First-principles data

With rev-vdW-DF2, we obtain for GaAlNAs (R3m) (remark: doubtful: it includes the strain energy of another functional's geometry) a ΔHf of -0.34 eV atom⁻¹.

Calculations on rhombohedral SnTi2PbO6 (No. 160) with hybrid DFT (HSE06) (remark: doubtful: the cells may differ in a second way, such as a distortion that only some of them made, so their differences needn't come from the stated change) yield a theoretical band gap of 2.83 eV.

Calculations on tetragonal AuAs (No. 139) with DFT (PBEsol) yield a basal-plane ρλ of 7.125 10⁻¹⁶ Ω m² and a c-axis resistivity–mean free path product of 18.70 10⁻¹⁶ Ω m².

Calculations on hexagonal Al2AgRuTi2 (No. 187) with SCAN+rVV10 yield an average volume per atom of 15.1 Å³/atom.

With hybrid DFT (HSE06), we obtain for CdO (Fm-3m) (+2.4% biaxial strain in the (001) plane) a lowest zone-center optical phonon frequency (negative if imaginary) of 180.2 cm^-1.

With hybrid DFT (HSE06), we obtain for cubic Ti3Ge (No. 223) (remark: without LO-TO splitting) a top zone-centre optical mode of 377 cm^-1.

With DFT (PBEsol), we obtain for V4InC2As (P-6m2) a lowest zone-center optical phonon frequency (negative if imaginary) of 79.51 cm^-1, a ρph(300 K) in the ab plane of 25.86 uOhm cm, a c-axis electron-phonon resistivity at 300 K of 67.55 uOhm cm, an EPC constant λ of 0.350 and an electronic MFP λe (T = 300 K) of 4.820 nm.

With DFT (r2SCAN), we obtain for hexagonal InNb4SiC2 (No. 187) a resistivity ρ at 300 K of 32.8 uOhm cm.

With DFT (r2SCAN), we obtain for tetragonal AlCu2Rh (No. 139) a basal-plane ρλ of 8.986 10⁻¹⁶ Ω m² and a c-axis resistivity–mean free path product of 7.071 10⁻¹⁶ Ω m².

Calculations on MgRuGa (Pmmm) (+1.6% biaxial strain in the (100) plane) with SG4 yield an average volume per atom of 18.3 Å³/atom.

With DFT (r2SCAN), we obtain for monoclinic Ag3CdPt6 (No. 6) a longitudinal wave speed cL in a polycrystal of 4.054 km/s, a polycrystalline transverse sound velocity of 1.897 km/s and a θD from elastic constants of 252.3 K.

Calculations on orthorhombic HfF4 (hafnium tetrafluoride) (No. 43) with DFT (r2SCAN) yield an average volume per atom of 14.4 Å³/atom. In the lab, HfF4 (C2/c) shows a volume of 11.89 Å³/atom (diffraction).

Calculations on tetragonal PdSi (palladium monosilicide) (No. 129) with DFT (PBEsol) yield a c-axis resistivity–mean free path product of 11.34 10⁻¹⁶ Ω m².

Calculations on polar orthorhombic hafnia (No. 29) (+1.2% shear strain between [100] and [010]) with DFT (r2SCAN) (remark: without LO-TO splitting) yield a top zone-centre optical mode of 742 cm^-1. Measurements on unstrained HfO2 (P21/c) find a highest zone-centre phonon of 773 cm⁻¹ (Raman scattering).

Calculations on orthorhombic Pd3CuW2 (No. 25) with DFT (PBEsol) yield a lowest zone-center optical phonon frequency (negative if imaginary) of 66.63 cm^-1.

With DFT (LDA), we obtain for trigonal AsSeCl (No. 156) a lowest zone-center optical phonon frequency (negative if imaginary) of 119.6 cm^-1.

With r2SCAN+rVV10, we obtain for rhombohedral LaCoO3 (lanthanum cobaltite) (No. 167) a ΔHf of -2.63 eV atom⁻¹. When it is measured, the formation enthalpy is -1232 kJ/mol (powder, 298.15 K, acid solution calorimetry).

With DFT (PBEsol), we obtain for InGa2Al3As6 (P3m1) (+4.5% biaxial strain in the (0001) plane, other dimensions held) a lowest zone-center optical phonon frequency (negative if imaginary) of 34.51 cm^-1.

With r2SCAN+rVV10, we obtain for hexagonal Al9Ni2Sr (No. 191) an average volume per atom of 17.4 Å³/atom.

With MACE-MPA-0 (machine-learned potential), we obtain for Cs3PS3 (R3m) a ΔHf of -0.93 eV atom⁻¹.

Calculations on tetragonal Pt4V (No. 87) with MS0 yield a theoretical band gap of 0.00 eV.

Calculations on cubic AgAuZr6 (No. 200) with DFT (PBEsol) yield an average volume per atom of 20.4 Å³/atom.

Calculations on rhombohedral GePTe3 (No. 148) (+3% biaxial strain in the (0001) plane) with r2SCAN+D3(BJ) (remark: doubtful: it relaxed to a cell whose proportions differ from the given one's by over 8%; without LO-TO splitting) yield a top zone-centre optical mode of 295 cm^-1.

Calculations on trigonal Zn2LaBaSb2 (No. 164) with DFT (r2SCAN) yield a ΔHf of -0.83 eV atom⁻¹.